First-principles data

We ran PBE on Zr3Co [Cmcm] and found that its elastic shear modulus is 34 GPa and its elastic modulus (E) is 93 GPa. We ran r²SCAN on MnSiB [Cmcm] (no spin) and found that its elastic shear modulus is 73 GPa and its elastic modulus (E) is 198 GPa. We ran PBE on cubic trivanadium silicide and found that its elastic shear modulus is 50 GPa and its elastic modulus (E) is 139 GPa. When it is measured, the Young's modulus is 213 GPa (ultrasonic). We ran r²SCAN on GdCl3 (gadolinium trichloride) [R-3c] and found that its elastic shear modulus is 12.5 GPa and its elastic modulus (E) is 30 GPa. When LiBeN [R3m] is calculated with r²SCAN+rVV10, the elastic shear modulus is 101 GPa and the elastic modulus (E) is 235 GPa. When Cr3AlC [Pm-3m] is calculated with r²SCAN, the elastic shear modulus is 137.8 GPa and the elastic modulus (E) is 321 GPa. When Re2OsAl4Si2 [P4/mmm] is calculated with r²SCAN, the elastic shear modulus is 172.5 GPa and the elastic modulus (E) is 409 GPa. When BaAl2O(BO3)2 [C2] is calculated with r²SCAN, the elastic shear modulus is 18 GPa and the elastic modulus (E) is 47 GPa. When TbOsSi2 [Cmcm] (no spin) is calculated with PBE, the elastic shear modulus is 68 GPa and the elastic modulus (E) is 174 GPa. We ran r²SCAN+rVV10 on RbAlSi [C2/m] and found that its elastic shear modulus is 12 GPa and its elastic modulus (E) is 31 GPa. We ran r²SCAN+rVV10 on Tl3SbSe3 [P213] and found that its elastic shear modulus is 10 GPa and its elastic modulus (E) is 28 GPa. We ran r²SCAN on Y3Sc2Al5B20 [C2/m] and found that its elastic shear modulus is 158 GPa and its elastic modulus (E) is 370 GPa. When TiTaN2 [P63/mmc] is calculated with PBE, the elastic shear modulus is 169.6 GPa and the elastic modulus (E) is 429 GPa. When Y2O2Se (yttrium oxyselenide) [P-3m1] is calculated with r²SCAN, the elastic shear modulus is 68 GPa and the elastic modulus (E) is 170 GPa. When K3Ag2Te2Cl [R-3m] is calculated with r²SCAN+rVV10, the elastic shear modulus is 15 GPa and the elastic modulus (E) is 39 GPa. When Nb3CAs2 [P63/mmc] is calculated with PBE, the elastic shear modulus is 121 GPa and the elastic modulus (E) is 299 GPa. We ran r²SCAN+U on kieserite-type MnSeO4·H2O and found that its elastic shear modulus is 19 GPa and its elastic modulus (E) is 49 GPa. When KNbO2S [P4mm] is calculated with r²SCAN+rVV10, the elastic shear modulus is 35.9 GPa and the elastic modulus (E) is 92.3 GPa. When TiMo2B6 [R-3m] is calculated with r²SCAN, the elastic shear modulus is 248 GPa and the elastic modulus (E) is 580 GPa. We ran r²SCAN+rVV10 on chalcopyrite silver aluminium diselenide and found that its elastic shear modulus is 16 GPa and its elastic modulus (E) is 44 GPa. We ran r²SCAN+rVV10 on KFeS2 (potassium iron disulfide) [C2/c] and found that its elastic shear modulus is 13 GPa and its elastic modulus (E) is 32 GPa. We ran PBE on Sr2Gd3Mg4 [I4/mmm] and found that its elastic shear modulus is 16 GPa and its elastic modulus (E) is 40 GPa. When LiCaN [P4/nmm] is calculated with r²SCAN, the elastic shear modulus is 48 GPa and the elastic modulus (E) is 122 GPa. When Ba2ZnN2 [I4/mmm] is calculated with r²SCAN, the elastic shear modulus is 25 GPa and the elastic modulus (E) is 65 GPa.